Computed values

## MgLaPd2Ge2 (space group P-3m1), (10-10) surface, 7.5 Å film
HSE06 hybrid DFT results
remark: doubtful: it includes the strain energy of another functional's geometry
surface energy: 1.41 J/m²

## Hf4Ni3P8 (space group #115)
r2SCAN+rVV10 results
density of states within about 0.4 eV of the Fermi level: 0.388 states/eV per atom

## Mg2ZnNiO4 (space group #6)
AM05+U results
largest spin moment on one atom: 1.761 μB

## (110)-oriented ScHfCoZn surface (space group #99), slab thickness = 4.5 Å
GGA-PBEsol results
density of states within about 0.2 eV of the Fermi level: 0.928 states/eV per atom
largest spin moment on one atom: 0.000 μB

## Cu2SO5 (space group C2/m), P substituting for O (site 3 of 4), 1 in 20
HSE06 hybrid DFT results
substitution energy: 3.97 eV

## ZnO (space group Pbca)
HSEsol results
calculated smallest direct gap: 2.424 eV
measured: ZnO (wurtzite, P63mc): band gap 3.37 eV

## (10-10)-oriented Nb2FeGa3 surface (space group #194), slab thickness = 8.7 Å
HSE06 hybrid DFT results
calculated band gap: 0.00 eV

## (010)-oriented Sr2HfTe4 surface (space group #55), slab thickness = 19.7 Å
HSE06 hybrid DFT results
mean distance to the nearest neighbour: 2.984 Å
distance between the film's outermost nuclei: 18.82 Å
shortest distance between two atoms: 2.805 Å

## KLaSSe (space group R3m), (11-20) surface, 4.3 Å film
GGA-PBEsol results
surface energy: 0.55 J/m²

## Cu2ZnSiSe2Te2 (space group #42)
r2SCAN meta-GGA results
hole mass (harmonic mean over directions): 0.237 m_e

## MnCo4Ge6 (space group #121), gallium at the germanium position (4-fold site), on 1 of 18 sublattice sites
r2SCAN meta-GGA results
density of states within about 0.4 eV of the Fermi level: 0.309 states/eV per atom
spin polarisation near the Fermi level: -6.14 %
net spin moment of the cell: 15.02 μB
largest spin moment on one atom: 4.389 μB

## (001)-oriented V3Ru surface (space group #63), slab thickness = 8.4 Å
r2SCAN meta-GGA results
work function: 4.71 eV

## Mn2CoGe (space group F-43m), Ru substituting for Co, 1 in 8
r2SCAN meta-GGA results
remark: doubtful: the cells may be in different spin or electronic states, so their differences needn't come from the stated change
substitution energy: -1.16 eV

## (110)-oriented Nb5Mn surface (space group #123), slab thickness = 9.0 Å
HSE06 hybrid DFT results
work function: 4.53 eV

## alpha-quartz SiO2 (space group #154), niobium at the silicon position, on 1 of 9 sublattice sites
r2SCAN0 results
remark: doubtful
calculated widest gap near the Fermi level: 3.990 eV
measured: undoped SiO2 (quartz, P3121): band gap 9.0 eV (approximate)

## ScCuO2, (11-20) film, about 10 Å thick, with yttrium in place of the outermost scandium
HSE06 hybrid DFT results
electron affinity: 1.14 eV

## (101)-oriented Ti3FeRh2 surface (space group #123), slab thickness = 11.2 Å
r2SCAN meta-GGA results
calculated band gap: 0.00 eV

## (010)-oriented K2PdS2 surface (space group #36), slab thickness = 5.7 Å
r2SCAN+SOC results
ionization energy: 2.78 eV

## Ti3CrN4 (space group Pmmm)
HISS results
largest spin moment on one atom: 2.423 μB

## (100)-oriented SrRuGe3 surface (space group #107), slab thickness = 6.6 Å
GGA-PBEsol results
surface energy: 1.03 J/m²

## monoclinic Sc2O3, titanium at the scandium position (site 2 of 3), on 1 of 18 sublattice sites
PET-OMat-S (machine-learned potential) results
substitution energy: 1.38 eV

## BaPdZn2 (space group #160)
HSE06 hybrid DFT results
remark: doubtful: it includes the strain energy of another functional's geometry
formation energy: -0.50 eV per atom

## Ti3Ni (space group Pm-3n)
r2SCAN meta-GGA results
lattice constant a: 4.917 Å

## KAuCdS2 (space group P2/c), (010) surface, 21.4 Å film
r2SCAN+rVV10 results
electron affinity: 2.73 eV

## FeNi4Al (space group C2/m)
r2SCAN meta-GGA results
remark: doubtful: it includes the strain energy of another functional's geometry
formation energy: -0.23 eV per atom

## Ca5PdAu4, (110) film, about 8 Å thick, with silver in place of the outermost gold
HSE06 hybrid DFT results
work function: 2.95 eV

## Hf2SnS5Se (space group #8)
HSE06+D3 results
mean distance from Hf to its 6 nearest neighbours: 2.553 Å
mean distance from Sn to its 6 nearest neighbours: 2.603 Å

## CdBr2, sheet
DFT-LDA results
electron affinity: 4.36 eV

## Zr6TiC7 (space group #166), neutral nitrogen interstitial defect, 42-atom supercell, referenced to the pure elements
r2SCAN+SOC results
remark: doubtful: it includes the strain energy of another functional's geometry
formation energy: 1.83 eV

## SrRh2Ga2 (space group P4/nmm), (100) surface, 8.7 Å film
HSE06 hybrid DFT results
remark: doubtful: it includes the strain energy of another functional's geometry
surface energy: 1.17 J/m²

## WMo2Se3Te3 (space group #8), sheet, 2L
MS0 results
remark: doubtful
electron effective mass: 0.48 electron masses

## (100)-oriented BaZrN2 surface (space group #129), slab thickness = 6.2 Å
DFT-LDA results
calculated band gap: 1.09 eV
measured: bulk BaZrN2 (P4/nmm): band gap 1.97 eV (polycrystal, optical absorption edge)